When B1 CaTe is calculated with DFT-PBEsol (remark: without LO-TO splitting), the highest zone-center phonon frequency is 162 cm⁻¹. When A15 V3Ir is calculated with DFT-PBE, the density of states within about 0.2 eV of the Fermi level is 0.704 states/eV per atom. We ran DFT-PBE on monoclinic Ti3VO8 (P2/m, No. 10) and found that its formation energy is -2.85 eV per atom. When SbPO5 (C2/c) (+2.4% shear strain between [010] and [100]) is calculated with optB88-vdW, the mean electron effective mass is 0.65 electron masses. We ran DFT (LDA) on antifluorite Be2C ((110) plane strained biaxially by +1.6%) and found that its energy relative to the unstrained cell is 4.994 meV/atom and its mean in-plane stress, positive in tension is 8.717 GPa. When a sheet of PtPdSe2S2 (+1% uniaxial strain along a shortest lattice vector) is calculated with DFT-PBE, the lattice constant a is 5.671 Å, the lattice constant b is 5.738 Å, the mean distance to the nearest neighbour is 2.306 Å, the height between the outermost atoms is 1.372 Å, the shortest distance from Pt to its first shell of neighbours is 2.322 Å and the longest distance from Pt to its first shell of neighbours is 2.458 Å. We ran DFT-r2SCAN on rhombohedral ordered Sn0.5Si0.5O2 (R-3m, No. 166) (4 GPa) and found that its change in volume is -3.183 %. We ran DFT-PBEsol on rhombohedral RhPt (R-3m, No. 166) and found that its density of states within about 0.2 eV of the Fermi level is 1.645 states/eV per atom and its mean Fermi velocity is 4.342 10⁵ m/s. When triclinic InAl2Sb3 (P1, No. 1) (under uniaxial strain of +3% in the [001] direction) is calculated with DFT-r2SCAN, the hole mass (harmonic mean over directions) is 0.141 m_e, the energy relative to the unstrained cell is 6.810 meV/atom and the uniaxial stress, positive in tension is 2.293 GPa. We ran DFT-PBEsol on orthorhombic PbTiO2Se (Pmm2, No. 25) and found that its volume is 17.5 Å³ per atom. When K3As5O9 (P31m) is calculated with DFT-PBE, the formation energy is -1.43 eV per atom. When spinel MgIn2O4 is calculated with AM05, the volume is 12.8 Å³ per atom. We ran DFT-PBEsol on tetragonal SrSnO3 ((100) plane strained biaxially by -3%) and found that its mean electron effective mass is 0.30 electron masses. When trigonal Mn2NiO3 (P-3m1, No. 164) is calculated with DFT-PBE, the net magnetic moment is 1.59 μB per atom. When orthorhombic tridymite (SiO2) (C2221) (+2% uniaxial strain along [010], other dimensions held) is calculated with HSE06@PBE, the calculated band gap is 7.29 eV. In experiments on unstrained SiO2 (hexagonal, P3121), the band gap is 8.9 eV (direct). When orthorhombic Ba2PbSb2 (Cmc21, No. 36) is calculated with DFT-PBEsol (remark: doubtful: the gap is so narrow that the bands may be crossed or inverted), the calculated smallest direct gap is 0.484 eV. When KBa2PCl2 (P-6m2) is calculated with PBE0, the calculated smallest direct gap is 2.720 eV. When monoclinic Ag2Cu3AuSn2 (Pm, No. 6) ((001) plane strained biaxially by -0.5%) is calculated with CHGNet 0.3.0 (machine-learned potential) (remark: doubtful: it relaxed to a cell whose proportions differ from the given one's by over 8%), the energy relative to the unstrained cell is 0.195 meV/atom and the mean in-plane stress, positive in tension is -0.315 GPa. We ran PW91 on monoclinic NiCoB2 (P21/m, No. 11) (remark: doubtful: it includes the strain energy of another functional's geometry) and found that its formation energy is -0.31 eV per atom. When tetragonal LaTiO2Te (P4/mmm, No. 123) is calculated with SevenNet-0 (machine-learned potential), the volume is 18.7 Å³ per atom. When δ′-Ti2N (I41/amd) (-2.4% biaxial strain in the (001) plane, other dimensions held) is calculated with WC, the density of states within about 0.2 eV of the Fermi level is 0.385 states/eV per atom. When rhombohedral Fe3AsO7 (R3m, No. 160) is calculated with PBE+U, the net magnetic moment is 0.00 μB per atom. When tetragonal TiNbCu4Al2 (P4/mmm, No. 123) is calculated with PET-OMat-S (machine-learned potential), the lowest optical phonon at the zone centre (negative if imaginary) is 68.06 cm⁻¹. We ran MACE-MPA-0 (machine-learned potential) on γ-CuBr (F-43m, No. 216) and found that its volume is 23.7 Å³ per atom. In experiments on it, the volume is 23.09 Å³/atom (diffraction). We ran DFT-PBEsol on rhombohedral As2GaAl2N5 (R3m, No. 160) and found that its volume is 12.9 Å³ per atom. When orthorhombic Cd3SeTe2 (Imm2, No. 44) ((010) plane strained biaxially by +1.5%) is calculated with PET-MAD-S 1.6 (machine-learned potential), the volume is 33.6 Å³ per atom. We ran DFT-PBEsol on rhombohedral GaBP2 (R3m, No. 160) (remark: without LO-TO splitting) and found that its highest zone-center phonon frequency is 722 cm⁻¹. When tetragonal Fe7CoMnNi5 (P4mm, No. 99) is calculated with DFT-r2SCAN (remark: doubtful: it includes the strain energy of another functional's geometry), the formation energy is 0.01 eV per atom. When trigonal Nb2C (P-3m1, No. 164) ((0001) plane strained biaxially by +1%) is calculated with DFT-PBE, the lowest optical phonon at the zone centre (negative if imaginary) is 144.0 cm⁻¹. When trigonal CsAu3Se2 (P-3m1, No. 164) (-2.25% biaxial strain in (10-10), no Poisson relaxation) is calculated with MACE-MPA-0+D3(BJ) (machine-learned potential) (remark: without LO-TO splitting), the highest zone-center phonon frequency is 238 cm⁻¹. When trigonal ordered GaSe0.25S0.75 (P3m1, No. 156) ((0001) plane strained biaxially by -0.8%) is calculated with PBE+D3(BJ), the strain normal to the (0001) plane is 0.399 %. When KZn4AsO3 (P-6m2) is calculated with MACE-MPA-0 (machine-learned potential), the elastic constant C44 is 14.95 GPa.